Crystal	Space group	Case	experiment	Functional	Remark	Result
CoNiB	P4/mbm	(1 1 2) surface plane	-	r2SCAN	-	γ_surf 2.6 J/m2
Sr2Nb2O7	Cmc21	-	-	r2SCAN	-	self-trapped electron level depth 0.86 eV; electron self-trapping energy 0.23 eV; depth of the small electron polaron state localised on niobium 0.86 eV
Li2CuGaAl2Ge6N12	Pc	(1 1 0) surface plane	-	r2SCAN	may be polar	γ_surf 2.0 J/m2
BeCo2O4	Fd-3m	-	-	r2SCAN	-	net magnetic moment μ 0.0 μ_B/atom
SrHg4In2	I4/mmm	-	-	r2SCAN	-	mean atomic volume 26 Å^3/atom
Ag3SbSe4	I-42m	-	-	r²SCAN+rVV10	-	crystallographic density D_x 5.82 g cm⁻³; energy relative to the most stable decomposition products 52 meV per atom; cohesive energy E_c 3.01 eV/atom
cubic BaSnO3	Pm-3m	-	smallest direct gap 3.57 eV (cubic perovskite, single crystal, 300 K, STEM-EELS), band gap 2.95 eV (cubic perovskite, single crystal, optical transmission)	HSE06	-	theoretical minimum direct band gap 3.08 eV; theoretical electronic band gap E_g with SOC included 2.64 eV
ZrW2	Fd-3m	(3 3 1) surface plane	-	r2SCAN	-	γ_surf 3.3 J/m2
ThRh3Au2	P-3m1	-	-	r2SCAN	-	mean atomic volume 17 Å^3/atom
In2Se3	Cm	-	In2Se3 (R-3m): volume 27.85 Å³/atom (diffraction)	r²SCAN+rVV10	-	mean atomic volume 27 Å^3/atom
Ag2HfO3	P63/mcm	-	-	r2SCAN	-	mean atomic volume 15 Å^3/atom
Ni4BeHg2Zn2	I4/mmm	-	-	r2SCAN	-	mean atomic volume 13 Å^3/atom
Sr2GeAs4	I-42d	-	-	HSE06	-	theoretical minimum direct band gap 0.75 eV
Y5Pd14	C2/m	-	-	r2SCAN	-	crystallographic density D_x 9.44 g cm⁻³; energy relative to the most stable decomposition products 42 meV per atom; cohesive energy E_c 4.95 eV/atom; total DOS at the Fermi energy 0.29 per eV per atom
Mg5Ag	P-6m2	(10-10) surface plane	-	RPBE	-	Cl adsorption energy (RPBE) -1.77 eV; energy of adsorption of OH (GGA-RPBE) -1.36 eV; E_ads(Cl) − E_ads(OH) (RPBE) -0.41 eV
BeCdSn2P4	I-4	interstitial H	-	the study of a defect (r²SCAN, against HSE06's band edges)	-	energy of formation of the defect with the Fermi energy at the gap centre, in the growth limit that favours it 1.59 eV